Computed values

Cd3Zn5Te8 (R3m) / PET-OMAD-S+D3(BJ) (machine-learned potential) / shear modulus (Hill average): 19.00 GPa / Young's modulus (Hill average): 50.61 GPa / elastic constant C11: 78.33 GPa / elastic constant C12: 35.64 GPa / elastic constant C13: 33.31 GPa / elastic constant C33: 91.04 GPa
Cu3Mg4Ru (No. 123) / PET-OMat-S (machine-learned potential) / shear modulus (Hill average): 29.23 GPa / Young's modulus (Hill average): 77.50 GPa / elastic constant C11: 84.61 GPa / elastic constant C12: 72.27 GPa / elastic constant C13: 64.00 GPa / elastic constant C33: 97.63 GPa
ScSCl (R3m) / r2SCAN+D3(BJ) / shear modulus (Hill average): 7.27 GPa / Young's modulus (Hill average): 19.60 GPa / elastic constant C11: 44.30 GPa / elastic constant C12: 22.51 GPa / elastic constant C13: 12.47 GPa
KGa6 (Pm-3m) / r2SCAN meta-GGA / shear modulus (Hill average): 9.00 GPa / Young's modulus (Hill average): 24.88 GPa / elastic constant C11: 84.15 GPa / elastic constant C12: 10.55 GPa / elastic constant C44: 1.48 GPa / Poisson's ratio (Hill average): 0.382
CaH2O2 (P-3m1) / rVV10 / shear modulus (Hill average): 23.28 GPa / Young's modulus (Hill average): 58.75 GPa / elastic constant C11: 107.2 GPa / elastic constant C12: 35.11 GPa / elastic constant C13: 15.64 GPa [measured: shear modulus = 20.9 GPa (single crystal, Brillouin scattering), Young's modulus = 51.4 GPa (single crystal, Brillouin scattering), C11 = 99.28 GPa (portlandite), C12 = 36.18 GPa (portlandite), C13 = 8.9 GPa (single crystal, Brillouin scattering)]
Ge4Pt2Ta3Zr (No. 1), ordered, space group P1, 50% unlike pairs / PET-OMAD-S (machine-learned potential) / shear modulus (Hill average): 52.41 GPa / Young's modulus (Hill average): 143.2 GPa / highest zone-centre vibration of the computed cell: 288.3 cm⁻¹ / energy relative to the Cm order: -0.855 meV/atom / Poisson's ratio (Hill average): 0.366 / longitudinal speed of sound in a polycrystal: 4.333 km/s
Nb3PbC (Cmcm) / PET-OMat-S (machine-learned potential) / shear modulus (Hill average): 54.69 GPa / Young's modulus (Hill average): 145.3 GPa / Poisson's ratio (Hill average): 0.328 / longitudinal speed of sound in a polycrystal: 4.733 km/s / transverse speed of sound in a polycrystal: 2.394 km/s / elastic Debye temperature: 308.8 K
Ti3VC4 (Cmmm) / GFN1-xTB (tight binding) / shear modulus (Hill average): 130.5 GPa / Young's modulus (Hill average): 335.8 GPa / Poisson's ratio (Hill average): 0.286 / longitudinal speed of sound in a polycrystal: 8.990 km/s / transverse speed of sound in a polycrystal: 4.921 km/s / elastic Debye temperature: 775.7 K
BaClS (No. 12) / PET-MAD-S 1.6 (machine-learned potential) / shear modulus (Hill average): 8.75 GPa / Young's modulus (Hill average): 23.37 GPa / Poisson's ratio (Hill average): 0.335 / longitudinal speed of sound in a polycrystal: 3.042 km/s / transverse speed of sound in a polycrystal: 1.514 km/s / elastic Debye temperature: 163.3 K
Cu2In2SbSn (No. 160), cell parameters taken from Au2In2SnSb / r2SCAN meta-GGA / shear modulus (Hill average): 13.11 GPa / Young's modulus (Hill average): 34.80 GPa / elastic constant C11: 55.02 GPa / elastic constant C12: 21.85 GPa / elastic constant C13: 24.74 GPa / elastic constant C33: 49.05 GPa
F6H8P2Ti (No. 164) / SevenNet-l3i5+D3(BJ) (machine-learned potential) / shear modulus (Hill average): 8.69 GPa / Young's modulus (Hill average): 23.64 GPa / elastic constant C11: 40.50 GPa / elastic constant C12: 28.51 GPa / elastic constant C13: 19.89 GPa / elastic constant C33: 38.24 GPa
C6H6Se4 (No. 4) / rVV10 / shear modulus (Hill average): 4.10 GPa / Young's modulus (Hill average): 11.15 GPa / Poisson's ratio (Hill average): 0.358
CoCu (No. 166) / PET-OMat-S (machine-learned potential) / shear modulus (Hill average): 70.31 GPa / Young's modulus (Hill average): 185.2 GPa / energy relative to the Amm2 structure: 30.18 meV/atom / Poisson's ratio (Hill average): 0.317 / longitudinal speed of sound in a polycrystal: 5.405 km/s / transverse speed of sound in a polycrystal: 2.796 km/s
Ge3MnS2Te2 (No. 166) / MACE-MPA-0 (machine-learned potential) / shear modulus (Hill average): 22.88 GPa / Young's modulus (Hill average): 60.56 GPa / elastic constant C11: 85.98 GPa / elastic constant C12: 42.62 GPa / elastic constant C13: 44.38 GPa / elastic constant C33: 79.84 GPa
V5Pd (P4/mmm) / PET-OMAD-S (machine-learned potential) / shear modulus (Hill average): 36.96 GPa / Young's modulus (Hill average): 103.9 GPa / elastic constant C11: 243.3 GPa / elastic constant C12: 156.8 GPa / elastic constant C13: 145.2 GPa / elastic constant C33: 263.9 GPa
GaNb15 (No. 221) / MACE-MPA-0 (machine-learned potential) / shear modulus (Hill average): 18.58 GPa / Young's modulus (Hill average): 53.77 GPa / elastic constant C11: 241.8 GPa / elastic constant C12: 133.5 GPa / elastic constant C44: 7.28 GPa / Poisson's ratio (Hill average): 0.447
FeGe2Sc2Sn4 (No. 139) / DFT (PBEsol) / shear modulus (Hill average): 30.87 GPa / Young's modulus (Hill average): 82.31 GPa / elastic constant C11: 113.3 GPa / elastic constant C12: 64.03 GPa / elastic constant C13: 56.55 GPa / elastic constant C33: 166.2 GPa
AlV2 (No. 139) / PET-OMat-S (machine-learned potential) / shear modulus (Hill average): 72.10 GPa / Young's modulus (Hill average): 186.3 GPa / elastic constant C11: 223.7 GPa / elastic constant C12: 157.5 GPa / elastic constant C13: 97.80 GPa / elastic constant C33: 206.0 GPa
Li2O6SeSi (No. 146), cell parameters taken from Li2SiTeO6 / PET-OMat-S (machine-learned potential) / shear modulus (Hill average): 39.64 GPa / Young's modulus (Hill average): 97.55 GPa / elastic constant C11: 254.7 GPa / elastic constant C12: 64.51 GPa / elastic constant C13: -7.09 GPa / elastic constant C33: 69.12 GPa
PtZn2Ga (P63/mmc) / PET-OMat-S (machine-learned potential) / shear modulus (Hill average): 37.85 GPa / Young's modulus (Hill average): 102.2 GPa / elastic constant C11: 187.1 GPa / elastic constant C12: 114.0 GPa / elastic constant C13: 60.99 GPa / elastic constant C33: 180.5 GPa
Ba2Ge2OY2 (No. 139) / MACE-MPA-0+D3(BJ) (machine-learned potential) / shear modulus (Hill average): 29.15 GPa / Young's modulus (Hill average): 72.14 GPa / elastic constant C11: 107.6 GPa / elastic constant C12: 40.71 GPa / elastic constant C13: 14.08 GPa / elastic constant C33: 73.98 GPa
AlCCr2 MAX phase / SevenNet-0 (machine-learned potential) / shear modulus (Hill average): 46.52 GPa / Young's modulus (Hill average): 128.4 GPa / elastic constant C11: 219.7 GPa / elastic constant C12: 143.3 GPa / elastic constant C13: 152.9 GPa / elastic constant C33: 295.2 GPa [measured: shear modulus = 105 GPa (polycrystal, ultrasonic speeds of sound), Young's modulus = 282 GPa (211 MAX phase)]
AsGa4NP2 (No. 6) / PET-OMAD-S (machine-learned potential) / shear modulus (Hill average): 48.01 GPa / Young's modulus (Hill average): 121.7 GPa / Poisson's ratio (Hill average): 0.267 / Vickers hardness (empirical estimate): 7.249 GPa / longitudinal speed of sound in a polycrystal: 5.546 km/s / transverse speed of sound in a polycrystal: 3.125 km/s
BiGa4P3 (No. 121) / PET-OMAD-S (machine-learned potential) / shear modulus (Hill average): 37.33 GPa / Young's modulus (Hill average): 94.42 GPa / elastic constant C11: 101.9 GPa / elastic constant C12: 49.42 GPa / elastic constant C13: 50.22 GPa / elastic constant C33: 98.33 GPa
CrN4Ti2Zr (No. 160) / MACE-MPA-0 (machine-learned potential) / shear modulus (Hill average): 120.5 GPa / Young's modulus (Hill average): 309.1 GPa / elastic constant C11: 394.2 GPa / elastic constant C12: 156.9 GPa / elastic constant C13: 167.6 GPa / elastic constant C33: 364.8 GPa
AlLa2Si2 (No. 71) / MACE-MPA-0 (machine-learned potential) / shear modulus (Hill average): 49.80 GPa / Young's modulus (Hill average): 119.8 GPa / Poisson's ratio (Hill average): 0.203 / longitudinal speed of sound in a polycrystal: 5.069 km/s / transverse speed of sound in a polycrystal: 3.096 km/s / elastic Debye temperature: 357.6 K
BiCdInTe (No. 160) / DFT (PBEsol) / shear modulus (Hill average): 14.64 GPa / Young's modulus (Hill average): 38.88 GPa / elastic constant C11: 60.60 GPa / elastic constant C12: 28.25 GPa / elastic constant C13: 23.86 GPa / elastic constant C33: 65.74 GPa
Nb4Mo2Co7 (R3m) / MACE-MPA-0 (machine-learned potential) / shear modulus (Hill average): 81.46 GPa / Young's modulus (Hill average): 216.1 GPa / elastic constant C11: 317.2 GPa / elastic constant C12: 151.7 GPa / elastic constant C13: 145.8 GPa / elastic constant C33: 351.3 GPa
KTaO3 (Pm-3m), started as P4mm / optB88-vdW / shear modulus (Hill average): 128.8 GPa / Young's modulus (Hill average): 316.7 GPa / elastic constant C11: 432.1 GPa / elastic constant C12: 76.76 GPa / elastic constant C44: 103.6 GPa [measured: shear modulus = 124 GPa, Young's modulus = 316 GPa, C11 = 434.4 GPa (cubic perovskite, single crystal, Brillouin scattering), C12 = 102.7 GPa (cubic perovskite, single crystal, Brillouin scattering), C44 = 99 GPa (cubic perovskite, single crystal, Brillouin scattering)]
Ag2C2N2SeTe (No. 156) / MACE-MPA-0 (machine-learned potential) / shear modulus (Hill average): 5.43 GPa / Young's modulus (Hill average): 15.18 GPa / elastic constant C11: 26.64 GPa / elastic constant C12: 21.96 GPa / elastic constant C13: 15.87 GPa / elastic constant C33: 71.69 GPa
Co5Ir3 (No. 25) / MACE-MPA-0 (machine-learned potential) / shear modulus (Hill average): 126.6 GPa / Young's modulus (Hill average): 324.7 GPa / Poisson's ratio (Hill average): 0.283 / longitudinal speed of sound in a polycrystal: 5.344 km/s / transverse speed of sound in a polycrystal: 2.942 km/s / elastic Debye temperature: 422.2 K
In2Ni3Sn3 (No. 166) / MACE-MPA-0 (machine-learned potential) / shear modulus (Hill average): 17.30 GPa / Young's modulus (Hill average): 47.99 GPa / elastic constant C11: 76.91 GPa / elastic constant C12: 59.45 GPa / elastic constant C13: 64.39 GPa / elastic constant C33: 132.3 GPa